Calculated properties

Calculations on Lu2Ru3Pt [R-3m] with DFT-PBEsol yield a K0 of 197 GPa.

With DFT-r2SCAN, we obtain for InGaO3 [R3c, no. 161] (+0.75% biaxial strain in the (0001) plane) (remark: without LO-TO splitting) a maximum zone-center phonon frequency (no LO-TO splitting) of 647 1/cm.

With DFT-r2SCAN, we obtain for Pt4SnSi3S4 [P1, no. 1] a static dielectric constant of 19.4.

Calculations on In2Ga2Se3Te [R3m, no. 160] with DFT (LDA) yield a formation energy per atom of -0.46 eV/atom.

With WC, we obtain for Nb4VCrMn6 [I4/mmm, no. 139] a density of states within about 0.4 eV of the Fermi energy of 0.925 states/eV per atom.

With DFT-HSE06, we obtain for AgInS2 [P3m1, no. 156] (on the lattice of AgInSe2) a calculated band gap of 0.00 eV. In the lab, unstrained AgInS2 (chalcopyrite, I-42d) shows a band gap of 1.9 eV.

Calculations on SrRuTeO6 [P312, no. 149] (at 20 GPa) with DFT-PBEsol yield a maximum local spin moment of 1.178 Bohr magnetons.

Calculations on Al2AsSb [P3m1, no. 156] (-0.5% biaxial strain in the (0001) plane) with DFT-PBEsol yield an average volume per atom of 25.7 Å³/atom.

Calculations on Nb2Ta [C2/m, no. 12] with DFT-PBEsol (remark: doubtful: it relaxed to a cell whose proportions differ from the given one's by over 8%) yield a lowest q = 0 optical phonon frequency ν_opt (minus sign if imaginary) of 152.7 1/cm.

Calculations on Nb2VCuAu [I4mm, no. 107] with DFT-HSE06 yield a density of states within about 0.4 eV of the Fermi energy of 0.508 states/eV per atom and an enthalpy of mixing ΔH_mix from the I4/mmm end members Nb2VAu2 and Nb2VCu2 of -23.63 meV per atom.

Calculations on EuMg2Au [Cmcm, no. 63] with PET-OMat-S (machine-learned potential) yield an average volume per atom of 25.0 Å³/atom.

Calculations on K2SeI4 [I4/mmm, no. 139] with DFT (LDA) yield a calculated band gap of 1.22 eV.

With DFT-r2SCAN, we obtain for Ba2V3O9 [P21, no. 4] (+2.25% uniaxial strain along [001]) an a-axis length of 8.411 Å, a unit cell dimension b of 5.826 Å, a lattice parameter c of 9.563 Å, a mass density of 4.483 g cm⁻³, an average distance from each atom to its closest neighbor of 1.838 Å and a smallest first-neighbour distance of vanadium of 1.652 Å. Experimentally, Ba2V3O9 (P21) has a = 8.117, b = 5.97, c = 9.29 Å (single crystal, single-crystal diffraction, on the paper's own axes).

Calculations on ZrHgTe2 [R-3m] with PET-OMAD-S (machine-learned potential) (remark: without LO-TO splitting) yield a maximum zone-center phonon frequency (no LO-TO splitting) of 235 1/cm.

Calculations on HfSe2 [P63mc, no. 186] with BEEF-vdW (remark: without LO-TO splitting) yield a maximum zone-center phonon frequency (no LO-TO splitting) of 221 1/cm.

Calculations on LaAgMgIn4 [P4/mmm] with DFT-r2SCAN yield an average volume per atom of 25.4 Å³/atom.

Calculations on Y2IrSi [Amm2] with mBEEF (remark: doubtful: it includes the strain energy of another functional's geometry) yield a formation energy per atom of -0.88 eV/atom.

Calculations on MgSc2O4 [Cmcm, no. 63] with DFT-r2SCAN yield a calculated minimum direct energy gap of 3.703 eV.

Calculations on ScSi [Cmcm] (on the lattice of YSi) with DFT-PBEsol (remark: without LO-TO splitting) yield a maximum zone-center phonon frequency (no LO-TO splitting) of 302 1/cm.

Calculations on Sr2InO3H [I4mm, no. 107] with DFT-HSE06 yield a calculated band gap of 3.98 eV.

Calculations on BaAg2Se2 [P-3m1, no. 164] (on the lattice of SrAg2Se2) with DFT-PBEsol yield a lowest q = 0 optical phonon frequency ν_opt (minus sign if imaginary) of 47.14 1/cm.

With optB88-vdW, we obtain for LaPd2Al [R-3m, no. 166] (remark: without LO-TO splitting) a maximum zone-center phonon frequency (no LO-TO splitting) of 277 1/cm.

With DFT-PBEsol, we obtain for CuAg2C3N3S3 [Cm, no. 8] (+2.4% biaxial strain in the (001) plane) a static dielectric constant of 6.2.

Calculations on Ga3AlSb3As [Pm, no. 6] with DFT-r2SCAN yield an average volume per atom of 27.4 Å³/atom.

Calculations on Ti2ZrRh [P4/mmm] with DFT-PBEsol yield a formation energy per atom of -0.41 eV/atom.

With PET-OMat-S (machine-learned potential), we obtain for Cu3Pd [R-3m, no. 166] an average volume per atom of 12.9 Å³/atom. Experiment gives Cu3Pd (P4/mmm) a volume of 12.50 Å³/atom (diffraction).

With DFT-HSE06, we obtain for In4Ga2As3PSb2 [P1] a CBM effective mass of 0.03 m_0.

Calculations on NbZn2Mg [P4/mmm, no. 123] with DFT-PBEsol yield a formation energy per atom of -0.05 eV/atom.

Calculations on YPb2NbO6 [C2/m, no. 12] with r²SCAN+rVV10 yield a CBM effective mass of 0.34 m_0.

Calculations on Zn4S3Se [Pmn21, no. 31] with DFT-PBEsol yield an average volume per atom of 20.0 Å³/atom.

With DFT-HSE06, we obtain for SnHg2ZnTe4 [Pmm2, no. 25] an average volume per atom of 36.1 Å³/atom.

With DFT-r2SCAN, we obtain for MgCd2HgS4 [Pm, no. 6] a smallest first-neighbour distance of magnesium of 2.452 Å and a maximum distance from Mg to its first-shell neighbors of 2.468 Å.